With r²SCAN, we obtain for TiAlKO4 (P63) an atomic volume of 16.4 Å³ per atom.
With r²SCAN, we obtain for cordierite (Al4Mg2Si5O18) an atomic volume of 13.4 Å³ per atom. Experimentally, it has a volume of 13.37 Å³/atom (diffraction).
With r²SCAN, we obtain for Pt4NaSi3 (P4/mmm) an atomic volume of 16.1 Å³ per atom.
With r²SCAN+U, we obtain for Fe3Li2O5 (P1) an atomic volume of 9.3 Å³ per atom.
Calculations on LiCeRu (Pnma) with r²SCAN yield an atomic volume of 19.6 Å³ per atom.
Calculations on CoLuGe3 (Cmmm) with r²SCAN yield an atomic volume of 17.3 Å³ per atom.
Calculations on FeLaSrO4 (I4mm) with r²SCAN+U yield an atomic volume of 13.6 Å³ per atom.
Calculations on Ir2BaP2 (I4/mmm) with r²SCAN yield an atomic volume of 20.0 Å³ per atom. In the lab, it shows a volume of 19.58 Å³/atom (diffraction).
With PBE, we obtain for SnRhNd (P-62m) an atomic volume of 22.6 Å³ per atom.
With r²SCAN+rVV10, we obtain for AuCs5P2 (R-3m) an atomic volume of 36.8 Å³ per atom.
Calculations on CoKF4 (R3m) with HSE06 yield an atomic volume of 14.2 Å³ per atom.
Calculations on BiAu4Ce (P63mc) with r²SCAN yield an atomic volume of 22.0 Å³ per atom.
With r²SCAN, we obtain for HgPtF6 (C2/m) an atomic volume of 14.4 Å³ per atom.
Calculations on AlCu2Li (Fm-3m) with r²SCAN yield an atomic volume of 12.4 Å³ per atom.
Calculations on BiPoF (R3m) with r²SCAN+rVV10 yield an atomic volume of 30.1 Å³ per atom.
With r²SCAN, we obtain for NaMoS2 (F-43m) an atomic volume of 16.8 Å³ per atom.
With r²SCAN+rVV10, we obtain for Mg6Sr4Li2N7 (P3m1) an atomic volume of 15.1 Å³ per atom.
With r²SCAN+rVV10, we obtain for BiPbO2Cl (Cmmm) an atomic volume of 19.3 Å³ per atom. Experimentally, BiPbO2Cl (Cmcm) has a volume of 19.49 Å³/atom (diffraction).
With r²SCAN, we obtain for NiMnAs (R3m) an atomic volume of 14.4 Å³ per atom.
Calculations on PtBaS3 (P63/mmc) with r²SCAN+rVV10 yield an atomic volume of 23.3 Å³ per atom.
With r²SCAN, we obtain for Nd2O6 (P6/m) an atomic volume of 16.0 Å³ per atom.
Calculations on MnKBr3 (I4/mcm) with r²SCAN+U+rVV10 yield an atomic volume of 29.0 Å³ per atom.
With r²SCAN, we obtain for RhRuSrSi2 (I-4m2) an atomic volume of 18.1 Å³ per atom.
Calculations on Al4Ca (I4/mmm) with r²SCAN yield an atomic volume of 21.0 Å³ per atom.